DFT results

compound, space group, case, observed, functional, remark, volume [A^3/atom]
LuNiSi2, "Cmcm, #63", -, -, PBEsol, -, 14.8
SrTa2O6 (strontium metatantalate), "C2/m, #12", +0.5% biaxial strain in the (100) plane, unstrained SrTa2O6 (Pnma): volume 13.12 Å³/atom (diffraction), SevenNet-l3i5 (machine-learned potential), -, 15.2
Ba2MgN6Ge6O6, R-3, -, -, HSE06, -, 15.3
Nb15Co, "Cmmm, #65", +0.8% uniaxial strain along [010], -, GFN1-xTB (tight binding), -, 18.5
Pb2FeNbO6, "Fm-3m, #225", +0.8% uniaxial strain along [110], -, PBEsol, not the ground state, 12.6
BaPbHfNbO6, "I-4m2, #119", -, -, r2SCAN, -, 13.9
PbGe4SiN8, I-4, -, -, HSE06, -, 11.8
K2NaSnOF5, "I4mm, #107", -, -, HSE06, -, 16.0
Mg4SSe2Te, "Pmm2, #25", at 2 GPa, -, PBEsol, -, 25.7
MoNbS4, "P-6m2, #187", -, -, LDA, -, 17.5
HfMnRhFe, "F-43m, #216", -, -, OFR2, -, 14.2
Pt3TeSSe4, "P3m1, #156", -, -, rev-vdW-DF2, -, 20.8
C20H8N2S4, "P21, #4", at 4.5 GPa, "C20H8N2S4 (P21) at ambient pressure: volume 12.16 Å³/atom (298 K, diffraction)", PET-OMAD-S+D3(BJ) (machine-learned potential), -, 9.5
Co8NiAg, "P3m1, #156", +1% biaxial strain in the (11-20) plane, -, EAM (force field), -, 11.9
In2MoWN6, "R3, #146", -, -, PBEsol, -, 12.0
PbZn3S2Se2, "Cmm2, #35", -, -, PBEsol+D3(BJ), doubtful: it relaxed to a cell whose proportions differ from the given one's by over 8%, 22.1
K3MnCl5, "I4/mcm, #140", -, -, r2SCAN+rVV10, -, 27.1
Ni5Si, C2/m, -, -, PBEsol, -, 10.4
MgHg2STe2, P3m1, -, -, PBEsol, -, 30.5
YWF6, "Fm-3m, #225", -, -, PBEsol, -, 18.4
V11Ir, "Immm, #71", -, -, r2SCAN, -, 13.2
Pb5S2SeTe2, "I4mm, #107", -, -, PET-MAD-S 1.6 (machine-learned potential), -, 31.3
epsilon-indium monoselenide, -, -, -, HSE06+D3, -, 30.1
Fe3Rh, Fm-3m, -, -, SevenNet-l3i5 (machine-learned potential), -, 12.8